PbBi2S4 (Pnma): theory against experiment

Volume: calculated: r²SCAN+rVV10 25 Å³/atom; HSE 26.2 Å³/atom; vdW-DF-cx 24.49 Å³/atom; MS2 24.94 Å³/atom; HSE06+D3 23.75 Å³/atom; revTPSS 24.89 Å³/atom; optB88-vdW 25.54 Å³/atom; LDA 23.7 Å³/atom; r²SCAN 26.09 Å³/atom; r²SCAN+D4 25.34 Å³/atom; GGA-PBEsol 24.37 Å³/atom; revPBE+D3 24.12 Å³/atom; rVV10 26.06 Å³/atom; PBE+D3 24.56 Å³/atom | measured: 24.86 Å³/atom (diffraction); 25.19 Å³/atom (diffraction)
Bulk modulus: calculated: MS2, Reuss's bound, as under hydrostatic pressure 16.4 GPa; r²SCAN+D4, Reuss's bound, as under hydrostatic pressure 20.2 GPa; r²SCAN, Reuss's bound, as under hydrostatic pressure 29.8 GPa; GGA-PBEsol 51.6 GPa; r²SCAN+D4 28.3 GPa; revTPSS 53.3 GPa; revPBE+D3 58.4 GPa; PBE+D3 54 GPa; r²SCAN 34 GPa; r²SCAN+D3, Reuss's bound, as under hydrostatic pressure 18.9 GPa; optB86b-vdW 53 GPa; HSEsol 33.2 GPa; LDA 60.6 GPa; MS2 26.6 GPa | measured: 43.9 GPa (galenobismutite, single crystal, single-crystal X-ray diffraction)
Density: calculated: r²SCAN+rVV10 7.15 g/cm³; HSE 6.82 g/cm³; r²SCAN 6.85 g/cm³; HSEsol 7.32 g/cm³ | measured: 7.04 g/cm³ (galenabismuthite, 298 K); 7.18 g/cm³ (galenobismutite, orthorhombic, calculated from X-ray cell); 7.19 g/cm³ (galenobismutite, orthorhombic, calculated from X-ray cell); 7.12 g/cm³ (galenobismutite, from X-ray cell)